{"compound": "beta-lithium gallium oxide", "lab value": "static permittivity = 8.5 (for longitudinal-wave transducer element)", "method": "RPBE", "ε_s": 7.6}
{"compound": "Au1 La1", "space_group": "Pnma", "lab value": "a = 7.605 Å (single crystal, 295 K, single-crystal X-ray diffraction, on the paper's own axes)", "method": "B3LYP", "cell parameter a [Å]": 7.811, "unit cell dimension b [Å]": 5.049, "unit-cell edge length c [Å]": 5.924}